Hg3BeMg2Te6 (P3m1, trigonal), using the Mg2BeCd3Te6 cell parameters by MN15 => computed minimum direct band gap 1.723 eV
rutile-type ruthenium dioxide, (110) plane strained biaxially by +3% by HISS => computed band gap 0.00 eV [experimental value: unstrained RuO2 (rutile, P42/mnm): band gap 0 eV (metallic, no gap)]
Nb3CON (Imm2, orthorhombic) by MACE-MPA-0 (machine-learned potential) (remark: doubtful: it relaxed to a cell whose proportions differ from the given one's by over 8%) => bulk modulus B 240 GPa
magnesium germanide (Mg2Ge) (P4/nmm, tetragonal) by PET-OMAD-S (machine-learned potential) (remark: without LO-TO splitting) => highest optical phonon frequency at Γ 305 cm-1
LaCa4B3O10 (Cm, monoclinic), external pressure of 10 GPa by DFT-r2SCAN => volume per atom 11.9 Å3/atom [experimental value: LaCa4B3O10 (Cm) at ambient pressure: volume 13.01 Å³/atom (diffraction)]
PbSn5S2Se2Te2 (Amm2, orthorhombic) by r2SCAN+SOC (remark: doubtful: the cell and its end members may not have kept one structure) => excess enthalpy over a mechanical mixture of I4mm Pb3SSeTe and I4mm Sn3SSeTe -4.156 meV atom⁻¹
CuAuPd2 (P4/mmm, tetragonal) by DFT-PBEsol => volume per atom 14.3 Å3/atom
BeCdZn2Se4 (Cm) by DFT-r2SCAN => Se-site bond length averaged over the 4 nearest neighbours 2.457 Å
ordered LiCl0.75Br0.25 (Pm-3m, cubic), (001) plane strained biaxially by +1.2% by DFT-PBEsol => lowest q = 0 optical phonon frequency ν_opt (minus sign if imaginary) 90.07 cm-1
tricopper silicide (Cu3Si) (P6_3/mmc, hexagonal) by WC (remark: doubtful: it includes the strain energy of another functional's geometry) => ΔE (vs. I4/mmm phase) -11.45 meV atom⁻¹
InRh2Zn (Fm-3m, cubic) by MACE-MPA-0 (machine-learned potential) => lowest q = 0 optical phonon frequency ν_opt (minus sign if imaginary) 148.2 cm-1
Pd3PtSr2 (R-3m, rhombohedral), (10-10) biaxial strain, ε_∥ = +1.6%, ε_⊥ = 0 by DFT-PBEsol (remark: without LO-TO splitting) => highest optical phonon frequency at Γ 205 cm-1
In2AlMg (I-4m2, tetragonal), (001) plane strained biaxially by +3% by MACE-MPA-0 (machine-learned potential) => energy difference ΔE with respect to the unstrained lattice 5.519 meV atom⁻¹, mean biaxial stress (tension positive) 1.251 GPa
SnHfSc (P4/nmm, tetragonal) by r2SCAN+rVV10 => density of states within about 0.2 eV of the Fermi energy 0.564 states/eV per atom
Al2GaP3 (I-4m2, tetragonal), external pressure of 2 GPa by GFN1-xTB (tight binding) => volume per atom 21.2 Å3/atom
Cd3Sn2S2Te3 (C2/m, monoclinic), using the Sn2Ge3S2Te3 cell parameters by DFT-r2SCAN => lowest q = 0 optical phonon frequency ν_opt (minus sign if imaginary) -52.59 cm-1
ZnMgSeTe (R3m, rhombohedral), (0001) plane strained biaxially by -0.8% by DFT-HSE06 => computed band gap 2.48 eV
NbAu (Pmma), on the lattice of NbPt by DFT-HSE06 => computed band gap 0.00 eV
MgSiSb2 (Pna2_1, orthorhombic) by optB88-vdW => volume per atom 31.6 Å3/atom
Pb2SnZnTe4 (Pm) by MACE-MPA-0 (machine-learned potential) => bulk modulus B 14 GPa
PtPd6Cu (Fm-3m) by DFT-HSE06 => bulk modulus B 183 GPa
ordered Si0.125Ge0.875 (P-4m2, tetragonal), -3% uniaxial deformation along [110] by Tersoff (force field) => lowest q = 0 optical phonon frequency ν_opt (minus sign if imaginary) 99.30 cm-1
B3As2Sb (I-4m2), -2% biaxial strain in the (001) plane by PET-OMAD-S (machine-learned potential) => volume per atom 14.6 Å3/atom
TaLu2KO6 (C2/m, monoclinic) by DFT-PBEsol => volume per atom 13.3 Å3/atom
Cu3Ag2KP2 (R-3m, rhombohedral) by PET-OMAD-S (machine-learned potential) => stiffness matrix element C44 18.78 GPa, Poisson's ratio (Hill) 0.228, longitudinal acoustic velocity (polycrystalline average) 3.188 km/s, transverse sound velocity v_t of the polycrystalline aggregate 1.893 km/s, elastic-constant Debye temperature T_D 235.5 K
Zr2Hf2O (P4/mmm, tetragonal) by DFT-HSE06 (remark: doubtful: it includes the strain energy of another functional's geometry) => enthalpy of formation -1.07 eV atom⁻¹
NbTlOBr4 (C2, monoclinic), external pressure of 3 GPa by r2SCAN+rVV10 => volume per atom 24.4 Å3/atom
AgSbS (C2/m), at 1.5 GPa by DFT-PBEsol => volume per atom 21.9 Å3/atom
CaCu2SiS4 (I-42m) by DFT-HSE06 => computed minimum direct band gap 3.254 eV
Hg3S2Se (Cmc2_1, orthorhombic), using the Cd3S2Se cell parameters by EV93 => computed band gap 0.00 eV
Co2Sc2Mg (Immm, orthorhombic), external pressure of 1.5 GPa by DFT (LDA) => computed band gap 0.00 eV
niobium arsenide (NbAs) (I4_1md, tetragonal), +5.4% shear, axes [100] and [001] by DFT-PBEsol => lowest q = 0 optical phonon frequency ν_opt (minus sign if imaginary) 149.1 cm-1